Computed values

Crystal & Space group & Case & Method & Remark & Result & expt. \\
\hline
β′-gadolinium molybdate & - & interstitial Al atom (Al$_{i}$) & DFT (r2SCAN) & - & binding energy of one added Al atom 0.82 eV; voltage for one added Al atom 0.27 V; volume that one added Al atom takes up -8.9 Å³; change of the cell's net moment with one Al atom added 3 μB & - \\
Hf$_2$PdTc & Fm-3m & - & DFT (r2SCAN) & - & calculated band gap 0.00 eV & - \\
AlB2-type gadolinium disilicide(10-11) surface & - & - & DFT (r2SCAN) & - & adsorption energy of whole H2 in r2SCAN -0.15 eV & - \\
Au$_4$BaBi$_{12}$ & Im-3 & - & r2SCAN+rVV10 & - & density 10.86 g/cm³; energy above competing phases 41 meV/atom; cohesive energy 2.95 eV/atom; states at Fermi level 0.38 per eV per atom & - \\
Ca$_2$CuPt(001) surface & P2$_1$/m & slab: large & RPBE & - & adsorption energy of O by RPBE -0.99 eV & - \\
Li$_4$S$_8$Sn$_3$ & R-3m & - & DFT (r2SCAN) & - & energy of formation -0.93 eV per atom & - \\
Co2VSn & Fm-3m & (110) surface & RPBE & - & adsorption energy of O by RPBE -1.218 eV & - \\
COTi$_2$(001) surface & I4$_1$/amd & - & DFT (r2SCAN) & - & work function 3.22 eV & - \\
Hg2GeO4 & Pnma & - & hybrid DFT (HSE06) & - & calculated band gap 1.44 eV & - \\
tetragonal scheelite bismuth vanadate & I4$_1$/a & - & r2SCAN+rVV10 & - & bulk modulus 145 GPa & BiVO4 (C2/c): bulk modulus 150 GPa \\
Fe$_7$Ga$_3$ & C2/m & - & DFT (r2SCAN) & - & density 8.07 g/cm³; energy above competing phases 18 meV/atom; cohesive energy 4.22 eV/atom; states at Fermi level 0.42 per eV per atom & - \\
CoIn$_2$Sc$_3$ & P4/mmm & - & DFT (r2SCAN) & - & shear modulus 45 GPa; Young's modulus 115 GPa & - \\
CaGa$_6$Ni(001) surface & P4/mmm & slab: large & RPBE & relaxed again to a volume 8% larger than its try's & adsorption energy of CO by RPBE -0.382 eV & - \\
Ba5Si8O21 & C2/c & - & an estimate of Ce³⁺'s light (PBEsol ΔSCF and a learned potential's force constants, scaled to measurement) & - & estimated energy of Ce³⁺'s 5d-4f emission 3.79 eV & - \\
Ag$_3$BaZn$_2$(21-30) surface & P6/mmm & - & r2SCAN+rVV10 & - & work function 3.13 eV & - \\
AgCdAlTe3 & Cm & - & DFT (r2SCAN) & - & energy of formation -0.46 eV per atom & - \\
As$_{16}$Mg$_{16}$P$_{16}$Sn$_{15}$Ti & C2 & - & HSEsol & - & energy of formation -0.38 eV per atom & - \\
AgCu$_2$Y$_6$(10-10) surface & P-62m & - & r2SCAN+rVV10 & - & work function 2.88 eV & - \\
Fe5Ir7 & Cmmm & - & DFT (r2SCAN) & - & bulk modulus 263 GPa & - \\
dolomite-type B$_2$O$_6$SnSr(10-14) surface & R-3 & slab: large & learned potential, on a structure that it relaxed and DFT didn't & - & adsorption energy of CO by a learned potential, on a structure that it relaxed and DFT didn't -0.41 eV & - \\
Bi$_2$S$_5$Sn$_2$ & P-3m1 & - & HSE06+D3 & - & volume 24.2 Å³ per atom & - \\
Cs$_2$Ti$_5$O$_{11}$ (cesium pentatitanate) & C2/m & neutral O vacancy defect (VO) & DFT (r2SCAN) & - & change of the net moment by a vacancy 0.00 μB & - \\
BeP$_2$ (beryllium diphosphide) & C2/c & - & the study of doping limits (r2SCAN+rVV10, against HSE06's band edges) & - & n-type doping limit below the conduction-band bottom -0.91 eV; p-type doping limit above the valence-band top -0.66 eV & - \\
Ag3AuTe2(110) surface & No. 214 & - & r2SCAN+rVV10 & - & ionization potential 4.69 eV & - \\